formula, space group, system, functional, remark, result, observed
RuO2, "Fm-3m, cubic", at a pressure of 6 GPa, PET-OMat-S (machine-learned potential), -, cell volume per atom 9.2 Å³ per atom, RuO2 (P42/mnm) at ambient pressure: volume = 10.46 Å³/atom (diffraction)
SnSi2, "Cm, monoclinic", -, GGA-PBEsol, -, enthalpy of formation 0.14 eV/atom, -
Ca2Fe2Ge, C2, -, GGA-PBE, -, cell volume per atom 20.6 Å³ per atom, -
In2AlAsSb2, "P3m1, trigonal", under biaxial strain of +3% in the (0001) plane, PET-OMat-S (machine-learned potential), -, lowest ω_opt(Γ) (< 0 if imaginary) 35.57 cm^-1, -
Au3Sn2Cu2Al2, "P3m1, trigonal", -, GGA-PBEsol, -, cell volume per atom 18.2 Å³ per atom, -
TaNb2Bi3, "Cm, monoclinic", -, GGA-PBE, -, mean Bi-site bond distance (CN = 6) 2.894 Å, -
BaZrAg2Sb4, "P4mm, tetragonal", -, PET-OMAD-S (machine-learned potential), -, G_VRH 26.33 GPa; polycrystalline Young's modulus (Hill) 68.80 GPa; C11 91.23 GPa; C12 55.05 GPa; C13 43.31 GPa; C33 74.32 GPa, -
MoTeSe, "R3m, rhombohedral", under biaxial strain of +1% in the (0001) plane, optB88-vdW, -, strain energy per atom 2.470 meV per atom; average in-plane stress (tensile positive) 1.617 GPa, -
B2 TiAu, "Pm-3m, cubic", -, GGA-PBEsol, -, net magnetic moment μ 0.36 μB per atom, -
Rb5NaSe3, P-62m, -, GGA-PBE, -, lattice parameter a 9.362 Å; c 5.059 Å; density ρ 2.971 g/cm3; nearest-neighbor distance averaged over all atoms 3.186 Å, -
CuPb3Se2Te2, "Pm, monoclinic", -, GGA-PBEsol, -, cell volume per atom 29.2 Å³ per atom, -
CdHgZn2Se4, "P3m1, trigonal", -, r²SCAN, doubtful: it includes the strain energy of another functional's geometry, enthalpy of formation -0.65 eV/atom, -
ZnPbSSe, "P3m1, trigonal", -, HSE06@PBE, -, calculated VBM–CBM gap 1.37 eV, -
HfTa4C5, R-3m, +1% biaxial strain in the (0001) plane, PET-OMAD-S (machine-learned potential), -, cell volume per atom 11.3 Å³ per atom, -
CoCuSn2, "P-3m1, trigonal", "ε_biax = -1.5% in the (11-20) plane, all other strains zero", GGA-PBEsol, -, "near-Fermi-level density of states (DOS, window half-width ≈ 0.2 eV) 0.605 states/eV per atom; Fermi velocity averaged over the Fermi surface 5.644 10⁵ m/s; strain energy per atom 7.134 meV per atom; average in-plane stress (tensile positive) -4.205 GPa", -
gamma-GaSe, -, under biaxial strain of +0.75% in the (0001) plane, PBE+D3(BJ), -, (0001) out-of-plane strain -0.503 %, -
Ga2AlAs2Sb, Imm2, -2.25% uniaxial strain along [100], HSE06@PBE, -, calculated minimum direct band gap 1.006 eV, -
PbPt3S4Se4, P2/m, -, rVV10, -, "near-Fermi-level density of states (DOS, window half-width ≈ 0.4 eV) 0.253 states/eV per atom", -
Al4P2AsSb, "Amm2, orthorhombic", -, PBEsol+D3(BJ), -, enthalpy of formation -0.31 eV/atom, -
In3Ag5O4, Pm, at 4 GPa, GGA-PBEsol, -, cell volume per atom 15.7 Å³ per atom, -
MgPdO2, "R-3m, rhombohedral", -, MACE-MPA-0 (machine-learned potential), -, cell volume per atom 10.8 Å³ per atom, -
Ga2Al3BAs6, "P3m1, trigonal", +0.75% [11-20]/[1-100] shear strain, GFN1-xTB (tight binding), -, strain energy per atom 0.098 meV per atom; shear stress component 0.212 GPa, -
CuAl7, "C2/m, monoclinic", -, r²SCAN, -, "near-Fermi-level density of states (DOS, window half-width ≈ 0.2 eV) 0.352 states/eV per atom", -
HgZnS2, "P3m1, trigonal", under biaxial strain of -1.2% in the (0001) plane, HSE06@PBE, -, calculated VBM–CBM gap 1.43 eV, -
Hg3Se2Te, "P-3m1, trigonal", -, PET-OMat-S (machine-learned potential), -, cell volume per atom 26.0 Å³ per atom, -
Mg2GeO2Se2, "Cm, monoclinic", -, GGA-PBEsol, -, average Se-site bond length (first coordination sphere) 2.336 Å, -
HfZr2TiO8, "I-42m, tetragonal", "ε_biax = -3% in the (110) plane, all other strains zero", GGA-PBEsol, -, lowest ω_opt(Γ) (< 0 if imaginary) 95.13 cm^-1, -
TaMo3S8, -, "2D sheet, in the TaMo3Se8 lattice", PBEsol+SOC, -, "near-Fermi-level density of states (DOS, window half-width ≈ 0.2 eV) 0.235 states/eV per atom", -
CoPdSi2, P21, "+1% biaxial strain in the (001) plane, other dimensions held", GGA-PBE, -, "near-Fermi-level density of states (DOS, window half-width ≈ 0.2 eV) 0.454 states/eV per atom; strain energy per atom 2.917 meV per atom; average in-plane stress (tensile positive) 3.674 GPa", -
Li2NbPO6, "R3, rhombohedral", -, GGA-PBE, -, G_VRH 42.90 GPa; polycrystalline Young's modulus (Hill) 111.2 GPa; C11 266.7 GPa; C12 122.7 GPa; C13 10.94 GPa, -
KCoAs3O9, "Cc, monoclinic", -, PBE+U, -, net magnetic moment μ 0.21 μB per atom, -
Y4Ti3SnO14, "R-3m, rhombohedral", +3% [1-100]/[11-20] shear strain, PET-MAD-S 1.6 (machine-learned potential), -, strain energy per atom 3.679 meV per atom; shear stress component 3.289 GPa, -